First-principles data

triclinic VCsOBrCl3 [P1], +1% biaxial strain in the (100) plane / N12-SX / computed band gap: 2.22 eV
chalcopyrite BeSiN2 [I-42d], at 5 GPa / HLE17 / computed band gap: 4.73 eV
indium mononitride, +1.5% shear strain between [1-100] and [0001] / DFT (LDA) / computed band gap: 0.00 eV; vs experiment: unstrained InN (P63mc): band gap 0.7 eV (photoluminescence)
H2SO4 [C2/c], at 1.5 GPa / DD-r2SCANH / computed band gap: 11.35 eV
TiNi2Ga [P4/mmm] / DFT-r2SCAN / computed band gap: 0.00 eV
wurtzite magnesium telluride, +4.5% shear strain between [11-20] and [1-100] / revPBE0 / computed band gap: 3.95 eV; vs experiment: unstrained MgTe (β, wurtzite, P63mc): band gap 3.49 eV (direct)
MgSiO3 [C2/m], +2.4% biaxial strain in the (001) plane, other dimensions held / DD-RSH-CAM / computed band gap: 8.52 eV; vs experiment: unstrained MgSiO3 (enstatite, Pbca): band gap 8.8 eV (300 K, normal-incidence specular reflectance)
orthorhombic Au4NaKRb2Se2S2 [Imm2] / TASK / computed band gap: 3.11 eV
HfTiZnCu [P4mm] / DFT-HSE06 / computed band gap: 0.00 eV
NbNiB [P-62m] / DFT-HSE06 / computed band gap: 0.00 eV
tetragonal cadmium diarsenide [I4_122], -2.25% uniaxial strain along [110] / DFT-PBEsol (remark: doubtful: the gap is so narrow that the bands may be crossed or inverted) / computed band gap: 0.12 eV; vs experiment: unstrained CdAs2 (I4122): band gap 1.0 eV (approximate value, crystalline)
orthorhombic MnMoNbTa [Imm2] / DFT-HSE06 / computed band gap: 0.00 eV
tetragonal Mg2NaRbAs2 [P4mm], on the lattice of KNaMg2As2 / r2SCAN+D4 / computed band gap: 1.53 eV
cubic Sn6SiO8 [F-43m], at 7.5 GPa / DFT-r2SCAN / computed band gap: 0.94 eV
monoclinic Zr2In2Ag2TeSe5 [Pm] / DFT-HSE06 / computed band gap: 0.86 eV
trigonal Na2K3RbP2 [P3m1], on the lattice of RbK3Na2As2 / DFT (LDA) / computed band gap: 0.33 eV